Computed values

Formula, Symmetry, Functional, Remark, Volume [Å³/atom], experiment
hexagonal MoCo2, P63/mmc, DFT-r2SCAN, -, 11.7, -
orthorhombic Ga6Al2PNAs6, Amm2, DFT-r2SCAN, -, 20.6, -
cubic H4NCl, P-43m, DFT-PBEsol, -, 9.0, -
tetragonal Rb2CdSnTe4, I-42m, DFT-PBEsol, -, 35.0, -
tetragonal Hf2Ni, I4/mcm, DFT-PBEsol, -, 17.3, volume 17.95 Å³/atom (diffraction)
monoclinic Nb4WMo, P2/m, DFT-PBEsol, -, 16.7, -
Fe4CoIr7, Cmmm, PET-OMat-S (machine-learned potential), not the ground state, 13.3, -
tetragonal SrZn2InGa, I4mm, DFT-r2SCAN, -, 22.1, -
CoC, Fm-3m, DFT-PBEsol, -, 7.8, -
tetragonal RuCo4Cu4, I4/mmm, DFT-r2SCAN, -, 11.6, -
orthorhombic Li2SiTeSe2, Cmc21, DFT-HSE06, -, 25.1, -
monoclinic Ni2AlP, P21/c, DFT-r2SCAN, -, 12.2, -
tetragonal Cu8Si, I4/mmm, DFT-r2SCAN, -, 11.5, -
NbPd5Si, Cmmm, DFT-PBEsol, -, 15.0, -
orthorhombic ZrSe2, Pca21, PET-OMAD-S (machine-learned potential), -, 22.4, -
tetragonal CoCu2Al2, I4mm, DFT-r2SCAN, -, 12.2, -
K2SiP2, Ibam, vdW-DF3-opt1, -, 26.2, -
chalcopyrite AgInS2, I-42d, DFT-r2SCAN, -, 24.6, volume 24.16 Å³/atom (diffraction)
orthorhombic In2Bi2S2SeTe3, Imm2, DFT-PBEsol, doubtful: it relaxed to a cell whose proportions differ from the given one's by over 8%, 27.6, -
Fe4Co8InGa3, Pm-3m, PET-OMat-S (machine-learned potential), -, 12.1, -
AlSiS3, P-31m, Hartree-Fock, -, 20.0, -
cubic W4Ta3Mo9, Pm-3m, DFT-r2SCAN, -, 16.1, -
orthorhombic Zr3CoSi2, Pnma, SevenNet-l3i5 (machine-learned potential), -, 17.8, -
orthorhombic Ti5MoMn6, Immm, DFT-r2SCAN, -, 13.0, -